ZnHgTe2 (P3m1, #156); B1WC; theoretical band-gap energy: 0.93 eV
Li2CdSnS3Se (Cm, #8); DFT (PBEsol) (remark: doubtful); harmonic mean of the directional hole effective masses: 0.537 m0
Cu3AlS4 (I-42m, #121); PET-MAD-S 1.6 (machine-learned potential) (remark: without LO-TO splitting); ω_max(Γ): 428 cm^-1
SnGeSi4 (I-4m2, #119); GAM; m_e*: 0.30 m0
Cr2InB2 (Cmmm, #65), uniaxially strained by +3% along [010]; SevenNet-l3i5 (machine-learned potential); lowest optical phonon frequency at Γ (imaginary shown as negative): 67.14 cm^-1
Y2In3Al3 (Pmmm); r2SCAN meta-GGA; ρ(300 K): 12.8 μΩ·cm
TaNi (P4/nmm, #129); DFT (PBEsol) (remark: without LO-TO splitting); ω_max(Γ): 226 cm^-1
TlBiCl6 (P312, #149), constrained to the InBiCl6 lattice; r2SCAN+D3(BJ) (remark: without LO-TO splitting); ω_max(Γ): 252 cm^-1
V3PtN (Pmmm); MACE-MPA-0 (machine-learned potential); bulk modulus: 194 GPa
NaTlS2 (P-6m2, #187); r2SCAN meta-GGA; ΔH_f: -0.65 eV per atom
ZrMo2O8 (Pmn21), -1.6% biaxial strain in the (001) plane; MACE-MPA-0 (machine-learned potential); volume: 19.9 Å^3/atom; vs measured: unstrained ZrMo2O8 (Pmn21): volume 17.87 Å³/atom (diffraction)
ZrScAg8 (P4/m, #83); r2SCAN meta-GGA; lowest optical phonon frequency at Γ (imaginary shown as negative): 80.98 cm^-1
Re2CoZn (P4mm, #99); DFT (PBEsol) (remark: without LO-TO splitting); ω_max(Γ): 236 cm^-1
NBrCl (P-1, #2), +2.4% biaxial strain parallel to (100); rVV10; lowest optical phonon frequency at Γ (imaginary shown as negative): 36.64 cm^-1
LuZrSbO6 (P312, #149); SevenNet-0 (machine-learned potential); bulk modulus: 142 GPa
Cu2ZnY2Se5 (Cm, #8); HSE06 hybrid DFT; theoretical E_g^dir: 2.092 eV
Fe2NiGa (F-43m, #216), constrained to the Fe2NiSi lattice; r2SCAN-L; total magnetic moment per atom: 1.22 μ_B/atom; vs measured: unstrained Fe2NiGa (inverse Heusler, Hg2CuTi type, F-43m): saturation moment per atom 1.222 μB (SQUID magnetometry)
Pb2Cd2SeSTe2 (Pm, #6); HSE06 hybrid DFT; theoretical band-gap energy: 0.74 eV
AlGa3SnAs2Se (Cm, #8); HSE06 hybrid DFT; ρ: 4.851 g/cm3; avg. NN distance r_NN: 2.500 angstrom; unit-cell parameter a: 8.238 angstrom; length of lattice vector b: 8.233 angstrom; lattice parameter c: 7.165 angstrom; conventional-cell β: 124.7 °
Si3Ge11 (R3m); DFT (PBEsol); lowest optical phonon frequency at Γ (imaginary shown as negative): 38.49 cm^-1; orientation-averaged phonon thermal conductivity at 300 K: 33.69 W/m·K; lattice thermal conductivity perpendicular to the c axis at 300 K: 37.67 W/m·K; lattice thermal conductivity κ_L along c at 300 K: 25.74 W/m·K; mean phonon thermal conductivity κ_ph at 300 K, excluding phonon-isotope scattering: 38.08 W/m·K
TiIrPtNi (Pmmm, #47); rMS-RPBEl; volume: 13.5 Å^3/atom
Sr5Mg (P-6m2, #187); MS1; average DOS within approximately ±0.2 eV of the Fermi level: 1.316 states/eV per atom
RbCsMgBrCl3 (I4mm); WC; theoretical E_g^dir: 4.702 eV
Ti4NbCo (P4/mmm); r2SCAN meta-GGA; unit-cell parameter a: 2.969 angstrom; lattice parameter c: 10.91 angstrom; ρ: 5.929 g/cm3; avg. NN distance r_NN: 2.721 angstrom; shortest Nb nearest-neighbour distance: 2.953 angstrom; distance from niobium to the furthest atom in its first coordination sphere: 2.969 angstrom